DFT results

When monoclinic K2Sn2Se5 (C2/c) is calculated with LDA, the hole effective mass mh* harmonically averaged over directions is 0.800 mₑ. Experimentally, unstrained ZrSiO4 (I41/amd) has a band gap of 7.1 eV (estimate from synchrotron-excited luminescence spectra). We ran GGA-PBE on ZrSiO4 (Cmmm) (on the lattice of TiSiO4) and found that its calculated energy gap is 1.26 eV. We ran GGA-PBEsol on rhombohedral ordered Hg0.5Zn0.5S0.5Se0.5 (R3m) (-3.6% uniaxial strain along [0001]) and found that its lowest ω_opt(Γ) (< 0 if imaginary) is 27.31 cm^-1. Experiment gives Ba0.5Sr0.5TiO3 (alloy, Pm-3m) an optical gap of 3.2 eV (film, spin-coated at 8000 rpm on Si, annealed at 850 C, Tauc plot from reflectance). We ran GGA-PBEsol on tetragonal ordered Ba0.5Sr0.5TiO3 (I4mm) (-1% biaxial strain in the (100) plane) and found that its calculated energy gap is 1.79 eV. We ran r²SCAN on SnSiO4 (Pmmm) (at 10 GPa) and found that its calculated minimum direct band gap is 3.065 eV. In the lab, unstrained GeTe (Fm-3m) shows a volume of 27.27 Å³/atom (diffraction). When α-GeTe (R3m) (+2.25% biaxial strain in the (0001) plane) is calculated with LDA, the mean atomic volume is 26.0 Å³ per atom. When hexagonal RhAl3 (P-6m2) is calculated with GGA-PBEsol, the D(E) averaged from about 0.2 eV below to about 0.2 eV above EF is 0.484 states/eV per atom. When rhombohedral Pb2NCl (R-3m) is calculated with LDA, the lowest ω_opt(Γ) (< 0 if imaginary) is 63.43 cm^-1. When tetragonal CrNi15Al4 (P4/mmm) is calculated with GGA-PBE, the length of lattice vector a is 3.549 Å and the c-axis lattice parameter is 17.75 Å. We ran r²SCAN on ZnPb3 (Fm-3m) and found that its enthalpy of formation is 0.16 eV per atom. We ran PBE+D3(BJ) on monoclinic ZrSSe (P2_1/m) and found that its mean atomic volume is 23.2 Å³ per atom. When trigonal HfSnS2Se2 (P3m1) is calculated with GW (G0W0 from LDA), the calculated energy gap is 1.15 eV. When tetragonal ordered Sr0.5Ca0.5ZrO3 (P4/mmm) is calculated with rigid-ion Morse (force field), the bulk modulus B is 184 GPa. When monoclinic PdPtCo2O4 (C2/m) (+1% uniaxial strain along [001]) is calculated with GGA-PBE, the mean atomic volume is 10.6 Å³ per atom. We ran SevenNet-l3i5 (machine-learned potential) on orthorhombic NiPdSn8 (C222) and found that its mean atomic volume is 24.0 Å³ per atom. We ran PET-OMAD-S (machine-learned potential) on cubic Ni4N (P-43m) (+1% biaxial strain in the (001) plane) and found that its energy relative to the unstrained structure is 0.092 meV per atom and its mean in-plane stress (negative in compression) is 0.189 GPa. When tetragonal Ca4BiAs (I4mm) (at 1 GPa) is calculated with PET-OMAD-S (machine-learned potential), the mean atomic volume is 28.4 Å³ per atom. We ran PBE+D3 on monoclinic ordered In0.75Ga0.25Sb0.25As0.75 (Pm) (-0.75% biaxial strain in the (001) plane) and found that its calculated energy gap is 0.00 eV. We ran r²SCAN on cubic ZrTaF6 (Fm-3m) and found that its D(E) averaged from about 0.2 eV below to about 0.2 eV above EF is 0.861 states/eV per atom. When Te (P3121) is measured, the volume is 34.00 Å³/atom (diffraction). When cubic Te (Pm-3m) is calculated with PBE+D3(BJ), the mean atomic volume is 31.3 Å³ per atom. We ran optB86b-vdW on a sheet of BiSbSeTe2 (remark: doubtful) and found that its ionization potential (IP) is 5.36 eV. In the lab, unstrained FeS2 (Pnnm) shows a highest zone-centre phonon of 455 cm⁻¹ (Raman scattering). When marcasite FeS2 (Pnnm) (-2% biaxial strain in the (001) plane) is calculated with PET-OMAD-S (machine-learned potential) (remark: without LO-TO splitting), the highest phonon wavenumber at q = 0 (without LO–TO splitting) is 483 cm^-1. When trigonal Rb2LiRhF6 (P-3m1) is calculated with GGA-PBEsol, the enthalpy of formation is -2.38 eV per atom. In the lab, NiAs (P63/mmc) at ambient pressure shows a volume of 14.07 Å³/atom (diffraction). We ran GGA-PBEsol on nickeline (NiAs) (P6_3/mmc) (at 10 GPa) and found that its mean atomic volume is 13.2 Å³ per atom.